Simulation summary

When rutile RuO$_2$ (biaxially strained by -0.5% in the (110) plane) is calculated with r2SCAN, the DOS within ~0.2 eV of E$_F$ is 0.510 states/eV per atom, the strain energy is 1.277 meV atom⁻¹ and the ⟨σ$_∥$⟩ (tension positive) is -3.586 GPa.

When WHfSeTe$_3$ (space group Pm, no. 6) is calculated with LDA, the DOS within ~0.2 eV of E$_F$ is 0.585 states/eV per atom.

When KSnTe2 (space group I4/mcm) is calculated with vdW-DF-cx, the DOS within ~0.2 eV of E$_F$ is 0.315 states/eV per atom.

When SnAl$_2$SrO$_6$ (space group P4/mmm, no. 123) is calculated with AM05, the DOS within ~0.2 eV of E$_F$ is 0.272 states/eV per atom.

When SnNi$_2$Rh (space group P4/mmm, no. 123) is calculated with TASK, the DOS within ~0.2 eV of E$_F$ is 0.675 states/eV per atom, the ⟨v$_F$⟩ is 2.961 10⁵ m/s, the electron spin polarization in an energy window around E$_F$ is -44.48 % and the largest single-site spin moment (m$_{max}$) is 0.478 Bohr magnetons.

We ran r2SCAN on MoPt3 (space group P63/mmc) and found that its DOS within ~0.2 eV of E$_F$ is 0.677 states/eV per atom.

When Co$_6$NbV (space group P$\bar{6}$m2, no. 187) is calculated with WC, the DOS within ~0.2 eV of E$_F$ is 0.906 states/eV per atom.

We ran PBEsol on RbMnSb (space group P4/nmm) (remark: not the ground state) and found that its DOS within ~0.2 eV of E$_F$ is 0.712 states/eV per atom, its electron spin polarization in an energy window around E$_F$ is -18.78 %, its largest single-site spin moment (m$_{max}$) is 3.764 Bohr magnetons, its magneto-crystalline anisotropy energy (MAE) per volume (positive values favour an easy axis) is 0.321 MJ/m³ and its orbital magnetic moment μ$_L$ of the most magnetic species is 0.052 Bohr magnetons. Experiment gives RbMnSb (P4/nmm) an ordered moment of 4.22 μB (for Mn, at 9.9 K, by neutron diffraction).

When TiRu5Al4 (space group P4/mmm) (at 10 GPa) is calculated with PBEsol, the DOS within ~0.2 eV of E$_F$ is 0.718 states/eV per atom.

We ran OFR2 on AlZn$_2$Pt (space group P6$_3$/mmc, no. 194) and found that its DOS within ~0.2 eV of E$_F$ is 0.219 states/eV per atom.

We ran OFR2 on AuPt$_2$Ni$_2$Sc (space group Imm2, no. 44) (biaxially strained by +0.8% in the (001) plane) and found that its DOS within ~0.2 eV of E$_F$ is 0.805 states/eV per atom.

We ran r2SCAN on YTi2N3 (space group I4/mmm) (remark: doubtful: the average over energy may be far from the value at the Fermi level itself, and can even change the other way) and found that its DOS within ~0.2 eV of E$_F$ is 0.402 states/eV per atom.

When Sc4Sb2PSe (space group P4/mmm) is calculated with LDA, the DOS within ~0.2 eV of E$_F$ is 0.295 states/eV per atom.

We ran WC on Ga$_4$ZnNi$_3$Sr$_2$ (space group P$\bar{4}$m2, no. 115) and found that its DOS within ~0.2 eV of E$_F$ is 0.662 states/eV per atom.

We ran WC on ZrTiCo2 (space group Fm-3m) and found that its DOS within ~0.2 eV of E$_F$ is 1.087 states/eV per atom, its ⟨v$_F$⟩ is 2.802 10⁵ m/s, its electron spin polarization in an energy window around E$_F$ is 15.72 % and its largest single-site spin moment (m$_{max}$) is 0.881 Bohr magnetons.

We ran PBEsol on Al$_4$CoRh$_2$ (space group P4/mmm, no. 123) and found that its DOS within ~0.2 eV of E$_F$ is 0.477 states/eV per atom, its shear modulus (VRH average) is 69.61 GPa, its Young's modulus (Voigt–Reuss–Hill average) is 183.4 GPa, its elastic constant C$_{11}$ is 286.1 GPa, its elastic constant C$_{12}$ is 87.59 GPa and its elastic constant C$_{13}$ is 124.0 GPa.

We ran WC on GaHf$_4$GeSi$_2$ (space group P$\bar{6}$m2, no. 187) and found that its DOS within ~0.2 eV of E$_F$ is 0.443 states/eV per atom.

When BiCdTl$_3$ (space group P2$_1$/m, no. 11) is calculated with PBEsol (remark: doubtful), the DOS within ~0.2 eV of E$_F$ is 0.380 states/eV per atom.

We ran HSE12 on Cr3C2 (space group Cmcm) (+3% biaxial strain in the (001) plane) and found that its DOS within ~0.2 eV of E$_F$ is 0.398 states/eV per atom.

We ran mTASK on AlPdTcTi (space group F$\bar{4}$3m, no. 216) and found that its DOS within ~0.2 eV of E$_F$ is 0.080 states/eV per atom.

When NiCe (space group Cmcm, no. 63) (under uniaxial strain of +0.5% in the [010] direction) is calculated with MGGAC, the DOS within ~0.2 eV of E$_F$ is 2.015 states/eV per atom and the ⟨v$_F$⟩ is 1.702 10⁵ m/s.

When CuCoAgIr (space group P3m1, no. 156) (using the IrRhCoCu cell parameters) is calculated with LDA, the DOS within ~0.2 eV of E$_F$ is 1.020 states/eV per atom, the ⟨v$_F$⟩ is 2.885 10⁵ m/s, the electron spin polarization in an energy window around E$_F$ is -7.00 % and the largest single-site spin moment (m$_{max}$) is 1.317 Bohr magnetons.

When MnMg$_6$As$_2$ (space group P$\bar{6}$2m, no. 189) (under uniaxial strain of +1.5% in the [0001] direction) is calculated with LDA, the DOS within ~0.2 eV of E$_F$ is 0.652 states/eV per atom, the electron spin polarization in an energy window around E$_F$ is -47.11 % and the largest single-site spin moment (m$_{max}$) is 3.244 Bohr magnetons.

We ran rev-vdW-DF2 on SnVSe$_4$ (space group C2/m, no. 12) and found that its DOS within ~0.2 eV of E$_F$ is 0.622 states/eV per atom, its electron spin polarization in an energy window around E$_F$ is 30.61 % and its largest single-site spin moment (m$_{max}$) is 0.752 Bohr magnetons.